Hf₆Zn₇ (space group R3̄m, rhombohedral) by PBEsol => B0 121 GPa
CePtSi(100) surface (space group I4₁md, tetragonal), 6.1 Å slab by r²SCAN => surface energy 1.61 J m⁻²
V2NbMoTe8 (space group Pmm2), neutral H interstitial, 24-atom cell by rVV10 => D(E) averaged from about 0.4 eV below to about 0.4 eV above EF 0.488 states/eV per atom, spin polarization near the Fermi level -5.23 %, net spin magnetization integrated over the cell 3.55 μB, largest local spin magnetic moment μ_spin 1.027 μB
Au₁₂InSb₃ (space group Fmm2, orthorhombic) by r²SCAN => cell volume per atom 19.2 A^3/atom
Sr₃Cd₄La (space group P4/mmm, tetragonal) by r²SCAN => unit-cell edge length a 4.006 Å, c-axis lattice parameter 16.06 Å, ρ_calc 5.486 g cm⁻³, mean nearest-neighbour (NN) spacing 3.448 Å, mean separation ⟨d⟩ between cadmium and its 8 closest neighbors 3.473 Å
Al2V2O7 (space group C2/c), (001) surface, 4.8 Å film by HSE06 => computed energy band gap 2.98 eV
Mg₆CuZn(100) surface (space group I4/mmm, tetragonal), 11.0 Å slab by EV93 => computed energy band gap 0.00 eV
sodium disulfide (space group I4/mmm, tetragonal) by BLYP => average electron effective mass 0.57 m_0
RbEuS₂(112̄0) surface (space group R3̄m, rhombohedral), 8.3 Å slab by HSE06 => magnetic moment per atom 1.50 μ_B/atom
ordered Mg₀.₅Zn₀.₅Se (space group Cm, monoclinic) by HSE06 => computed energy band gap 2.94 eV
K2LiInAs2 (space group Cmce), (010) surface, 7.8 Å film by TM => valence band maximum below the vacuum level 1.98 eV
SrTi₄O₈ (space group R3̄m, rhombohedral) by HSE06 => D(E) averaged from about 0.4 eV below to about 0.4 eV above EF 0.292 states/eV per atom
Li₂BaSrBi₂(112̄0) surface (space group P3̄m1, trigonal), 4.9 Å slab by HSE06 => mean nearest-neighbour (NN) spacing 2.953 Å, slab thickness between the outermost nuclei 2.772 Å, minimum distance between any two atoms 2.796 Å
MgVO₃(010) surface (space group Cmcm, orthorhombic), 5.1 Å slab by LDA => valence band maximum below the vacuum level 4.34 eV
Li₃LaAt₆ (space group C2, monoclinic), neutral V(Li) defect (site 3 of 3), 30-atom supercell by HSE06 => computed largest Eg near the Fermi energy 3.636 eV, computed electronic gap between occupied and empty levels 0.000 eV
ordered GaP₀.₇₅Sb₀.₂₅(010) surface (space group Cm, monoclinic), 7.9 Å slab by r²SCAN => surface energy 0.70 J m⁻²
CoPt3Se8 (space group R-3m), sheet, 2 layers by PBEsol+DMFT => maximum dynamically screened moment of a d shell in the paramagnetic state 0.128 μB, largest instantaneous d-shell moment m_inst 1.318 μB, mass enhancement factor 1.052
Co₂AlSi(110) surface (space group P4/mmm, tetragonal), 3.8 Å slab by SCAN+rVV10 => D(E) averaged from about 0.2 eV below to about 0.2 eV above EF 0.305 states/eV per atom, spin polarization near the Fermi level 7.20 %, largest local spin magnetic moment μ_spin 1.093 μB
ordered Mg₀.₂Hg₀.₈Te (space group Cm, monoclinic), neutral Mgᵢ defect, 30-atom supercell by HSE06 => computed largest Eg near the Fermi energy 0.511 eV, computed electronic gap between occupied and empty levels 0.000 eV
barium chromate (space group Cmcm, orthorhombic) by r²SCAN => cell volume per atom 18.0 A^3/atom; vs experiment: BaCrO4 (Pnma): volume = 15.38 Å³/atom (diffraction)
ordered Ta₀.₅Nb₀.₅W (space group Fm3̄m, cubic) by HISS => computed energy band gap 0.00 eV
Cd2Zn2Se3Te (space group Pm) by PET-OMat-S+D3(BJ) (machine-learned potential) => B0 51 GPa
Hf₂CuGa₂ (space group P4/mbm, tetragonal) by LDA (remark: doubtful) => D(E) averaged from about 0.2 eV below to about 0.2 eV above EF 0.420 states/eV per atom
Ba5SrTa2N6 (space group Amm2) by HSE06 => computed energy band gap 1.26 eV